{"formula": "CdSO4", "sg": "C2/c", "xc": "PBEsol", "density [g/cm³]": 4.178, "mean distance to the nearest neighbour [Å]": 1.611, "lattice constant a [Å]": 8.062, "lattice constant b [Å]": 5.312, "lattice constant c [Å]": 7.811, "β of the conventional cell [°]": 97.77, "experiment": "CdSO4 (orthorhombic, Pmn21): density = 4.691 g/cm³"}
{"formula": "Pd2PtNi9", "sg": "P4/mmm", "case": "on the lattice of Fe2PtNi9", "xc": "v2-sregTM", "magnetic moment [μB/atom]": 0.62}
{"formula": "TaCo4Au", "sg": "F-43m", "case": "spins ferromagnetic", "xc": "HSE06", "remark": "doubtful", "magnetic moment [μB/atom]": 1.05}
{"formula": "VSn2PtS8", "sg": "P2/m", "case": "-2.4% uniaxial strain along [100]", "xc": "rev-vdW-DF2", "longest distance from Sn to its first shell of neighbours [Å]": 2.564, "mean transverse strain [%]": 0.921}
{"formula": "CaCrO4", "sg": "Imma", "xc": "r²SCANh", "calculated band gap [eV]": 3.49}
{"formula": "NiAg3O6", "sg": "Cmmm", "case": "on the lattice of NiCu3O6", "xc": "HSE06", "density of states within about 0.2 eV of the Fermi level [states/eV per atom]": 0.487}
{"formula": "MgAuBi", "sg": "P63/mmc", "xc": "LDA", "density of states within about 0.2 eV of the Fermi level [states/eV per atom]": 0.428}
{"formula": "α-Sr2CrO4", "sg": "I4/mmm", "case": "spins parallel", "xc": "r²SCAN-L", "calculated band gap [eV]": 0.00, "experiment": "Sr2CrO4 (I4/mmm): band gap = 0.3 eV (film, in-plane optical conductivity)"}
{"formula": "PbSnTeSe", "sg": "Pmm2", "case": "-1.5% uniaxial strain along [100]", "xc": "MS-B86bl", "energy relative to the unstrained cell [meV/atom]": 1.230, "uniaxial stress, positive in tension [GPa]": -0.731}
{"formula": "Sn2GeTeSe3", "sg": "P1", "case": "P1 order with 42% unlike pairs", "xc": "PBEsol", "formation energy [eV/atom]": -0.27}
{"formula": "Cs3Rb2AuSbP", "sg": "R3m", "xc": "PET-OMAD-S (machine-learned potential)", "bulk modulus [GPa]": 17}
{"formula": "MgSc5Mn3Ni3", "sg": "Imm2", "xc": "r2SCAN", "density [g/cm³]": 4.689, "mean distance to the nearest neighbour [Å]": 2.780, "lattice constant a [Å]": 4.614, "lattice constant b [Å]": 13.83, "lattice constant c [Å]": 6.549, "mean distance from the Mn site to its 14 nearest neighbours [Å]": 3.017}
{"formula": "Ir7Ni3", "sg": "C2/m", "case": "+2.25% biaxial strain in the (001) plane", "xc": "BEEF-vdW", "density of states within about 0.2 eV of the Fermi level [states/eV per atom]": 1.474, "spin polarisation near the Fermi level [%]": 1.31, "largest spin moment on one atom [μB]": 0.471}
{"formula": "La3CuSiS7", "sg": "P6_3", "xc": "PBEsol", "calculated smallest direct gap [eV]": 1.812}
{"formula": "Y4Ir7Ge6", "sg": "Im-3m", "xc": "HSE06", "calculated band gap [eV]": 0.00}
{"formula": "Al4CN2S", "sg": "I-42m", "xc": "r2SCAN", "volume [Å³/atom]": 12.6}
{"formula": "Y4Al3GaO12", "sg": "P-1", "xc": "PBEsol", "volume [Å³/atom]": 10.3}
{"formula": "Ba2NiGe2O7", "sg": "P-421m", "xc": "PBEsol", "largest spin moment on one atom [μB]": 1.535}
{"formula": "Na2UO4", "sg": "Cmmm", "xc": "GAM", "calculated band gap [eV]": 1.72}
{"formula": "COTe", "sg": "R3m", "xc": "HSE06+D3", "calculated smallest direct gap [eV]": 4.150, "shear modulus (Hill average) [GPa]": 2.62, "Young's modulus (Hill average) [GPa]": 6.45, "elastic constant C11 [GPa]": 5.86, "elastic constant C12 [GPa]": 1.83, "elastic constant C13 [GPa]": 0.73}
{"formula": "HfNi2Ru4Zn", "sg": "Amm2", "case": "-2.25% biaxial strain in the (001) plane, other dimensions held", "xc": "PET-OMAD-S (machine-learned potential)", "energy relative to the unstrained cell [meV/atom]": 23.60, "mean in-plane stress, positive in tension [GPa]": -13.23}
{"formula": "CuGa2PS2", "sg": "I-4m2", "case": "+4.5% uniaxial strain along [001]", "xc": "r2SCAN", "electron effective mass [m_e]": 0.17}
{"formula": "Lu3AlO", "sg": "Pm-3m", "xc": "r2SCAN", "volume [Å³/atom]": 19.3}
{"formula": "CrMoN2", "sg": "P4/mmm", "xc": "optB88-vdW", "density of states within about 0.2 eV of the Fermi level [states/eV per atom]": 0.816, "mean Fermi velocity [10⁵ m/s]": 3.326, "spin polarisation near the Fermi level [%]": 9.31, "largest spin moment on one atom [μB]": 2.419}
{"formula": "SrMgZnF6", "sg": "P312", "case": "-0.5% biaxial strain in the (0001) plane", "xc": "PBEsol", "energy relative to the unstrained cell [meV/atom]": 0.269, "mean in-plane stress, positive in tension [GPa]": -0.531}
{"formula": "Sr2ZnGeN", "sg": "P21/m", "xc": "PET-OMat-S (machine-learned potential)", "bulk modulus [GPa]": 45}
{"formula": "UHg2", "sg": "P6/mmm", "xc": "HISS", "remark": "doubtful", "lowest optical phonon at the zone centre (negative if imaginary) [cm⁻¹]": -25.18}
{"formula": "VPt3", "sg": "Pmmn", "xc": "PBEsol", "formation energy [eV/atom]": -0.48, "experiment": "VPt3 (I4/mmm): formation enthalpy = -110 kJ/mol (direct synthesis calorimetry at 1473 K)"}
{"formula": "BiAgSeTe", "sg": "R-3m", "xc": "PBEsol", "volume [Å³/atom]": 28.2}
{"formula": "CrInTe4", "sg": "P2/m", "case": "-1.5% uniaxial strain along [010]", "xc": "HSE06", "volume [Å³/atom]": 29.7}
{"formula": "Y4InS3", "sg": "I4/mmm", "xc": "vdW-DF3-opt1", "formation energy [eV/atom]": -1.76}
{"formula": "CdSiCl6", "sg": "R-3", "xc": "HSE06", "calculated band gap [eV]": 3.66}